According to MACE-MPA-0 (machine-learned potential), shandite-type Ni3Pb2Se2 (R-3m) (-1.5% biaxial strain in the (10-10) plane) has a strain energy of 2.029 meV/atom and a mean in-plane stress (negative in compression) of -1.140 GPa. According to HSEsol, HfZrGe2O8 (P-4m2) (on the lattice of HfZrTi2O8) has a calculated E$_{g}$^dir of 4.651 eV. At the r2SCAN meta-GGA level, rock-salt ZrN shows a cell volume per atom of 12.0 A^3/atom. In experiments on ZrN (Fm-3m), the volume is 11.99 Å³/atom (diffraction). According to MACE-MPA-0 (machine-learned potential), InBe4Au3 (R3) has a Hill shear modulus of 29.38 GPa, a Young's modulus (Voigt–Reuss–Hill average) of 82.18 GPa, an elastic tensor component C$_{11}$ of 170.8 GPa, an elastic tensor component C$_{12}$ of 116.3 GPa, an elastic tensor component C$_{13}$ of 117.1 GPa and an elastic tensor component C$_{33}$ of 172.2 GPa. At the optB88-vdW level, Ta$_{2}$LiAgO$_{6}$ (R3) shows a calculated E$_{g}$^dir of 2.224 eV. According to r2SCAN meta-GGA, a sheet of WMo3O12 (+2% uniaxial strain in its plane, at right angles to a shortest lattice vector) has a strain energy of 3.991 meV/atom and an in-plane uniaxial stress (+ tensile, − compressive) of 4.016 N/m. According to DFT (PBEsol), WTi (Pm$\bar{3}$m) (-2.4% uniaxial strain along [111]) (remark: without LO-TO splitting) has a highest phonon wavenumber at q = 0 (without LO–TO splitting) of 258 cm-1. At the GFN1-xTB (tight binding) level, ordered Ga$_{0.75}$Al$_{0.25}$As (Amm2) (at 8 GPa) shows a cell volume per atom of 21.1 A^3/atom. According to HSE06 hybrid DFT, InPb$_{2}$PO$_{6}$ (Pmm2) has a calculated VBM–CBM gap of 2.45 eV. According to DFT-LDA, CaMoSe2Cl (I-4m2) has a formation energy from the elements of -0.94 eV per atom. According to DFT (PBEsol), GeSi$_{2}$O$_{6}$ (C222) (remark: doubtful) has a hole conductivity effective mass (directional harmonic mean) of 3.003 m_0. At the SevenNet-l3i5 (machine-learned potential) level, AlYO$_{3}$ (I4/mcm) shows a formation energy from the elements of -3.27 eV per atom. In experiments on AlYO3 (perovskite, Pnma), the formation enthalpy is -1813.4 kJ/mol, or -3.7589 eV/atom (298 K).